1. Ti2PtAg [P4/mmm]: DFT-PBE (remark: doubtful) average band velocity magnitude at EF 3.037 10⁵ m/s
2. tetragonal SnIn2Ca [P4/mmm]: AM05 (remark: doubtful) average band velocity magnitude at EF 7.588 10⁵ m/s
3. cubic ordered Cd0.75Zn0.25 [Pm-3m]: PW91 (remark: doubtful) average band velocity magnitude at EF 12.87 10⁵ m/s
4. rhombohedral PbSiSb2 [R3m], at 2 GPa: rev-vdW-DF2 average band velocity magnitude at EF 8.615 10⁵ m/s
5. wüstite (FeO): DFT (LDA) average band velocity magnitude at EF 3.094 10⁵ m/s, largest local spin magnetic moment μ_spin 3.358 μ_B [experiment: ordered moment = 4.03 μB (for Fe, for the composition Fe₀.₉₉O, at 8 K, by neutron diffraction, on a powder)]
6. trigonal SbNbCSn [P3m1], at 0.5 GPa: r2SCAN+rVV10 average band velocity magnitude at EF 4.031 10⁵ m/s
7. B2 FeCo [Pm-3m]: DFT-PBE (remark: doubtful) average band velocity magnitude at EF 3.478 10⁵ m/s
8. beta-brass (ZnCu): DFT-PBEsol (remark: doubtful) average band velocity magnitude at EF 13.53 10⁵ m/s
9. CdAg [Pm-3m]: DFT (LDA) (remark: doubtful) average band velocity magnitude at EF 14.91 10⁵ m/s
10. hexagonal Sn2Sr [P6/mmm], on the lattice of SrGa2: PBEsol+D3(BJ) (remark: doubtful) average band velocity magnitude at EF 6.035 10⁵ m/s
11. hexagonal HfN [P63mc]: WC (remark: doubtful) average band velocity magnitude at EF 4.169 10⁵ m/s
12. trigonal Ti2Se [P-3m1]: DFT (LDA) average band velocity magnitude at EF 1.906 10⁵ m/s